First-principles data

Task: estimate the HSE06 hybrid DFT result for α-Sr$_{2}$VO$_{4}$.
Answer: calculated energy band gap 0.00 eV
In experiments on Sr2VO4 (I4/mmm), the band gap is 0.2 eV (film, optical conductivity).

Q: What does DFT (PBEsol) give for Ag$_{3}$CrF$_{7}$ (Cm, No. 8)?
A: The average volume per atom is 13.6 Å3/atom.

Q: What does WC give for MnFePtNi$_{9}$ (P4mm, No. 99) (remark: doubtful: it includes the strain energy of another functional's geometry)?
A: The ΔE$_{f}$ is -0.08 eV atom⁻¹.

Q: What does TM give for Nb$_{2}$Si$_{3}$C$_{5}$ (I$\bar{4}$m2, No. 119)?
A: The DOS near E$_{F}$ (about ±0.2 eV) is 0.262 states/eV per atom.

Q: What does PET-OMat-S (machine-learned potential) give for Li$_{2}$CdSTe (P3m1, No. 156)?
A: The compression modulus is 30 GPa.

Task: estimate the DFT (PBEsol) result for TaCo2Pd (Pmmn).
Answer: reflectance at 589 nm 57.97 %, refractive index at 589 nm 3.584, absorption index k at 589 nm 3.619, refractive index at 193 nm 1.199 and absorption index k at 193 nm 2.178

Q: What does PET-OMat-S (machine-learned potential) give for RePd$_{5}$Si (P4/mmm, No. 123)?
A: The ΔE$_{f}$ is -0.15 eV atom⁻¹.

Task: estimate the DFT (PBEsol) result for Hf$_{4}$TiMo (Amm2, No. 38).
Answer: DOS near E$_{F}$ (about ±0.2 eV) 1.236 states/eV per atom

Task: estimate the ωB97X result for Ba2GaO3Br (P4/nmm) (at 9 GPa).
Answer: calculated energy band gap 8.60 eV

Task: estimate the DFT (PBEsol) result for Er2TeS (R-3m).
Answer: average volume per atom 24.5 Å3/atom

Q: What does rev-vdW-DF2 give for Hf3Fe4Al (R-3m) (remark: doubtful: it includes the strain energy of another functional's geometry)?
A: The ΔE$_{f}$ is -0.42 eV atom⁻¹.

Task: estimate the vdW-DF result for CsK$_{2}$Au$_{3}$C$_{6}$ (C2/m, No. 12).
Answer: m$_{h}$* (harmonic average over directions) 0.809 m_e

Task: estimate the PET-OMAD-S (machine-learned potential) result for Na$_{2}$AgBiS$_{4}$ (P2, No. 3).
Answer: Debye temperature Θ$_{D}$ from the average sound velocity 229.4 K

Task: estimate the HSE06+D3 result for COTe (R3m) (-1% uniaxial strain along [11-20]).
Answer: lattice constant c 6.311 Å, calculated density 2.868 g/cm3, mean nearest-neighbour (NN) spacing 1.413 Å, shortest bond length from C to its first coordination sphere 1.156 Å, maximum first-shell bond length around carbon 1.156 Å and average strain perpendicular to the loading direction 0.201 %

Task: estimate the r2SCAN meta-GGA result for monoclinic Pt$_{3}$Si ((001) in-plane biaxial strain of +1.5%).
Answer: average volume per atom 15.1 Å3/atom

Task: estimate the r2SCAN meta-GGA result for MgBe$_{2}$Zn$_{2}$S$_{5}$ (R3m, No. 160).
Answer: CBM effective mass 0.43 m_e

Q: What does DFT (PBEsol) give for CaSb$_{2}$RuO$_{6}$ (R3, No. 146) (under uniaxial strain of -4.5% in the [0001] direction, other dimensions fixed)?
A: The mean nearest-neighbour (NN) spacing is 2.048 Å, the shortest bond length from Ca to its first coordination sphere is 2.189 Å and the maximum first-shell bond length around calcium is 2.377 Å.

Q: What does HSE06+D3 give for TeAsI (C2/m, No. 12)?
A: The calculated energy band gap is 0.92 eV.

Task: estimate the AM05 result for Tl$_{2}$Al$_{3}$P$_{3}$S$_{3}$ (Pmm2, No. 25) (remark: doubtful: it includes the strain energy of another functional's geometry).
Answer: ΔE$_{f}$ -0.35 eV atom⁻¹

Task: estimate the r2SCAN+rVV10 result for Ti$_{2}$NbMoS$_{8}$ (Pmm2, No. 25) (ε_[100] = -2%, uniaxial).
Answer: maximum first-shell bond length around sulfur 2.485 Å and average strain perpendicular to the loading direction 0.436 %

Task: estimate the MACE-MPA-0 (machine-learned potential) result for AgSO$_{4}$ (I$\bar{4}$, No. 82) (remark: doubtful: it relaxed to a cell whose proportions differ from the given one's by over 8%).
Answer: c$_{44}$ 11.81 GPa, Hill-averaged Poisson ratio 0.209, longitudinal sound velocity v$_{l}$ (polycrystalline) 2.966 km/s, polycrystalline transverse sound velocity 1.798 km/s and Debye temperature Θ$_{D}$ from the average sound velocity 236.0 K

Task: estimate the PBEsol+DMFT result for FePtNi4 (Cmmm) (+3% biaxial strain in the (100) plane).
Answer: largest long-lived d-shell local moment in the paramagnetic state 2.682 Bohr magnetons and maximum equal-time d-shell moment 2.870 Bohr magnetons

Q: What does PET-OMAD-S (machine-learned potential) give for Li$_{4}$Sr$_{4}$Bi$_{3}$Sb (I4mm, No. 107)?
A: The average volume per atom is 28.1 Å3/atom.

Task: estimate the r2SCAN+D3(BJ) result for SnSeO (P3m1, No. 156).
Answer: calculated density 6.578 g/cm3, mean nearest-neighbour (NN) spacing 2.397 Å, a-axis length 3.582 Å, lattice constant c 19.42 Å and average of the 3 shortest interatomic distances from the O site 2.222 Å